Simulation summary

* YInO3 (P63cm): DD-r2SCANH with spin-orbit coupling calculated Eg 4.55 eV; vs expt.: band gap 3.8 eV (powder, diffuse reflectance edge)
* Zr₂BN (#63), (010)-oriented surface: r2SCAN surface energy σ 1.53 J m⁻²
* BaY₂PtO₅ (#127): r2SCAN formation enthalpy -2.96 eV atom⁻¹
* Sr₉Bi₃N₂ (#164): r2SCAN+rVV10, for the best-conducting or the mean polarisation (remark: above a zero of ε1 at 0.79 eV that is too damped to count) lowest plasmon energy (best-conducting or mean polarization) 9.94 eV
* BeSnP2 (I-42d), bands: hse06, direction: fastest, kelvin: 300, field: 100, length: 50, height: 0.45: ensemble Monte Carlo (on r2SCAN's valleys corrected by HSE06, with an input set by hand) (remark: with an input chosen by hand) electron mobility parallel to the electric field (Monte Carlo) 500 cm2/V·s
* Mg₂HgTe₃ (#9), wavelength: 355, thickness: 2000, diameter: 80, bias: 5, gap: HSE06, bands: semilocal, electron mobility: 380: AMSET (on r2SCAN's bands) (remark: with an input set by hand) hole mobility in the photodiode 17.0 cm2/V·s
* Sc3Fe7B2 (P63/mmc): r2SCAN cell volume per atom 12.7 Å³/atom
* Li₂Ni₅Si (#123): r2SCAN cell volume per atom 11.2 Å³/atom
* Na₃NbO₄ (#31): r2SCAN+U total magnetic moment per atom 0.00 μB per atom
* Co₄InAs₃ (#44): r2SCAN+rVV10 theoretical density 8.62 g/cm3, decomposition energy ΔEd (compound minus competing phases) 53 meV per atom, crystal binding energy relative to isolated atoms 4.11 eV atom⁻¹, electronic DOS g(EF) 0.31 per eV per atom
* NiIrP (#216): the bands' velocities (r2SCAN, with PBEsol's spin-orbit correction) intraband plasma energy at the r2SCAN level 5.70 eV
* orthorhombic CaSnO₃: DD-r2SCANH with spin-orbit coupling Eg^dir − Eg (DD-r2SCANH) 0.09 eV
* AgInTeSe (#24), temperature: 300, bands: hse06, carriers: electrons, doping: 19: phonons at Γ and the response to a field (r2SCAN+rVV10) low-frequency dielectric constant used as input to AMSET 11.9, effective polar optical phonon energy 21 meV
* Zr₃SnO₈ (#3), (111)-oriented surface: r2SCAN surface energy σ 1.37 J m⁻²
* La4Sb3 (I-43d): Ziman's formula (on r2SCAN's electron-phonon coupling, with PBEsol's spin-orbit correction) d ln ρe-ph/dT at T = 300 K (r2SCAN, SOC-corrected where applicable) 0.343 % per K
* Y₄Zr₃O₁₂ (#2), gap: G0W0, wavelength: 450, height: 90: MPB, on r2SCAN with the gap of G0W0 from r2SCAN minimum center-to-center spacing of two waveguides at a wavelength of 450 nm 844 nm
* La₆ZrO₁₂ (#148), (0001)-oriented surface: r2SCAN work function Φ 5.71 eV
* NiBe₄Al (#216): anisotropic Eliashberg theory in r2SCAN Tc (anisotropic Eliashberg, r2SCAN, any SOC correction included) 0.0 K
* Li₅BiS₄ (#71): AMSET without the carriers' screening of phonons (r2SCAN's bands fitted to HSE06's, with spin-orbit coupling) AMSET electron drift mobility at T = 900 K 2 cm2/V·s, AMSET-calculated power factor (PF) at 900 K, maximised over electron concentration 3.1 μW/(cm K²), AMSET-predicted Seebeck coefficient α at 900 K for 10¹⁹ cm⁻³ electron doping -477 μV K⁻¹, ZT at optimal n-type doping (T = 900 K, assumed κL) 0.25, electron drift mobility along the second-best axis at T = 900 K from AMSET 1 cm2/V·s, 1/τ_POP (electrons, pure crystal, 900 K) 776.9 per ps
* orthorhombic MgGeN₂: Boltzmann equation in the hybrid HSE06 fractional contribution of the wave-like channel to κph at T = 300 K (BTE, HSE06 force constants) 0.43 %, lattice thermal conductivity anisotropy ratio κ_max/κ_min at 300 K (BTE, HSE06) 1.08, lowest directional lattice thermal conductivity at 300 K from the Boltzmann transport equation with HSE06 64.18 W m⁻¹ K⁻¹, mode-averaged relative phonon linewidth ⟨Γ/ω⟩ (HSE06 + BTE, 300 K) 0.41 %, orientationally averaged κph at T = 300 K from the BTE with HSE06 force constants 67.00 W m⁻¹ K⁻¹, directionally averaged HSE06 κL at 300 K with 20 nm grains 10.27 W m⁻¹ K⁻¹
* ZnSiP2 (P-4m2), (100) surface: r2SCAN (remark: may be polar) surface energy σ 1.02 J m⁻²
* KGeON (Pca21): r2SCAN total magnetic moment per atom 0.00 μB per atom
* In₂SbP (#160): r2SCAN total magnetic moment per atom 0.00 μB per atom
* Cu₂MgIn₂S₅ (#5), (20-1)-oriented surface: r2SCAN surface energy σ 0.56 J m⁻²
* Th₃Au (#63): the Boltzmann equation for a metal (r2SCAN, scaled by Ziman's formula, with PBEsol's spin-orbit correction) phonon-limited resistivity at 77 K from the Ziman formula (r2SCAN, including any spin-orbit correction) 14.22 μΩ cm
* CaMg₅P₄ (#164): full matrix elements in PBEsol, on HSE06's bands μn computed using full matrix elements 68 cm2/V·s, μh from full matrix elements 82 cm2/V·s
* CuPt-ordered GaAlAs₂: r2SCAN κL along the highest-κ direction at 300 K (r2SCAN, BTE) 46.24 W m⁻¹ K⁻¹
* CdGa₄Sb₄Se (#160): HSE06 lattice thermal conductivity along the most conductive direction at 300 K from the Boltzmann transport equation with HSE06 13.18 W m⁻¹ K⁻¹
* Fe₁₀Al₆B (#162), (3-1-21)-oriented surface: r2SCAN work function Φ 4.35 eV
* 6H-SiC (P63mc): r2SCAN κL along the highest-κ direction at 300 K (r2SCAN, BTE) 420.91 W m⁻¹ K⁻¹
* Cd₅SeS₄ (#160): r2SCAN formation enthalpy -0.80 eV atom⁻¹
* Y₂Ga₃ (#63): r2SCAN, from the Fermi surface ⟨ωp⟩ 3.13 eV